Calculated properties

With LDA+U+SOC, we obtain for EuCdSn [P63mc] a maximum local spin moment of 6.718 μ_B and a magnitude of the largest atomic orbital magnetic moment of 0.022 μ_B. Calculations on NdP [Fm3̄m] with mTASK yield a maximum local spin moment of 2.911 μ_B. In experiments on it, the ordered moment is 1.83 μB (for Nd, powder neutron diffraction).